Calculated properties

| compound | symmetry | case | theory | remark | result | experiment |
|---|---|---|---|---|---|---|
| Cr2C | I4/mcm | on the lattice of Cr2B | DFT-PBEsol | - | R(589 nm) 62.61 %; 589 nm refractive index 3.369; 589 nm extinction coefficient 4.118; 193 nm refractive index 1.909; 193 nm extinction coefficient 3.083 | - |
| orthorhombic PdPt2LaCa2Ge3 | Amm2 | - | DFT-r2SCAN | - | mean atomic volume 20.3 Å³ per atom | - |
| CoNi2Pt3Al6 | Pm | on the lattice of CoNi2Cu3Al6 | DFT-HSE06 | - | DOS within ~0.4 eV of EF 0.234 states/eV per atom; spin polarisation in the vicinity of the Fermi level -8.90 %; maximum local spin moment 1.560 μ_B | - |
| InAl2GaP3Sb | Imm2 | - | DFT-HSE06 | - | relative energy E_rel (reference: Pm ordering) -1.550 meV atom⁻¹ | - |
| tetragonal ordered Ba0.5Sr0.5Cl2 | P4/mmm | - | DFT-PBEsol | doubtful | electron effective mass 0.52 m_e | - |
| MgCo4Zn3 | P4/mmm | - | DFT-r2SCAN | - | formation energy 0.06 eV per atom | - |
| MgSc2TiO | P4/mmm | on the lattice of MgSc2ZrO | DFT (LDA) | - | DOS within ~0.2 eV of EF 0.782 states/eV per atom | - |
| rhombohedral Rh3MnCa2 | R-3m | - | DFT-r2SCAN | - | DOS within ~0.4 eV of EF 0.639 states/eV per atom; maximum local spin moment 3.680 μ_B | - |
| hexagonal GaW2C | P63/mmc | at the lattice parameters of Cr2GaC | optB88-vdW | - | DOS within ~0.2 eV of EF 0.458 states/eV per atom | - |
| trigonal WTiS2Se2 | P-3m1 | - | rVV10 | - | DOS within ~0.4 eV of EF 0.306 states/eV per atom | - |
| orthorhombic KCsSb3 | Fmmm | - | DFT-r2SCAN | - | mean atomic volume 44.8 Å³ per atom | - |
| trigonal Sn2ZrTe6 | P-3m1 | - | r²SCAN+D3(BJ) | doubtful: two programs disagree under rev-vdW-DF2 | calculated bandgap energy 0.00 eV | - |
| Cd3Zn2Te5 | I-4m2 | - | DD-r²SCANH | - | calculated bandgap energy 1.95 eV | Zn0.40Cd0.60Te (alloy, F-43m): band gap = 1.84 eV (film, 4.5 K, exciton photoluminescence plus binding energy) |
| monoclinic Cr2Cu2O7 | C2/m | - | SevenNet-0 (machine-learned potential) | doubtful: it relaxed to a cell whose proportions differ from the given one's by over 8% | mean atomic volume 14.0 Å³ per atom | - |
| rhombohedral WV4C4O | R-3m | - | DFT-HSE06 | - | formation energy -0.64 eV per atom | - |
| orthorhombic Sc3Ca5 | Cmmm | - | DFT (LDA) | - | DOS within ~0.2 eV of EF 1.960 states/eV per atom | - |
| BaAl2ZrO6 | P21/c | +1.2% biaxial strain in the (001) plane | DFT-r2SCAN | - | calculated bandgap energy 4.70 eV | - |
| orthorhombic Fe6NiCo | Cmmm | - | DFT-r2SCAN | - | DOS within ~0.2 eV of EF 0.594 states/eV per atom; spin polarisation in the vicinity of the Fermi level -56.27 %; maximum local spin moment 2.841 μ_B | - |
| LaY2O4 | Cmcm | -0.75% biaxial strain in the (001) plane | DFT-r2SCAN | - | mean atomic volume 14.7 Å³ per atom | - |
| Hf5Cd4Al | P4/mmm | - | PBEsol+SOC | - | formation energy -0.10 eV per atom | - |
| rhombohedral PdNiCa2O6 | R-3 | ordered R-3 structure with 100% unlike-atom pairs | r²SCAN-L | doubtful: it includes the strain energy of another functional's geometry | relative energy E_rel (reference: R3 ordering) 1.842 meV atom⁻¹ | - |
| monoclinic BaSCl | C2/m | - | DFT (LDA) | - | θD from the mean sound velocity 190.5 K | - |
| cubic AgLa2Si | Fm-3m | - | WC | - | DOS within ~0.2 eV of EF 0.979 states/eV per atom; average Fermi velocity 2.459 10⁵ m/s | - |
| tetragonal Ni2Pd9Se | P4/mmm | - | DFT-PBEsol | - | mean atomic volume 14.2 Å³ per atom | - |
| Na2TaVS4 | P-6 | - | SCAN | doubtful: it includes the strain energy of another functional's geometry | relative energy E_rel (reference: P-6m2 ordering) -3.465 meV atom⁻¹ | - |
| Ti3MoNi4 | R-3m | - | MACE-MPA-0 (machine-learned potential) | - | C44 37.00 GPa; ν (Hill average) 0.408; polycrystalline longitudinal sound velocity 5.289 km/s; transverse sound velocity vt of the polycrystalline aggregate 2.086 km/s; θD from the mean sound velocity 295.7 K | - |
| tetragonal BaLi2SiO4 | I-42m | - | GW (G0W0@HSE06) | - | calculated bandgap energy 7.47 eV | - |
| tetragonal Co3CrV4 | P4/mmm | (001) biaxial strain, ε = -1% | PBEsol+DMFT | - | calculated bandgap energy 0.00 eV | - |
| rhombohedral Mo2V3Al2 | R-3m | - | MACE-MPA-0 (machine-learned potential) | - | B0 183 GPa | - |
| tetragonal AlPt2Pd2 | I4/mmm | uniaxial strain ε = +3% along [100] | DFT-PBEsol | - | mean atomic volume 14.5 Å³ per atom | - |
| monoclinic Al8C2S7O | Cm | - | DD-RSH-CAM | - | calculated direct gap Eg,dir 3.587 eV | - |
| rhombohedral Al4CdSb4Te | R3m | - | SCAN+rVV10 | doubtful: it includes the strain energy of another functional's geometry | formation energy -0.23 eV per atom | - |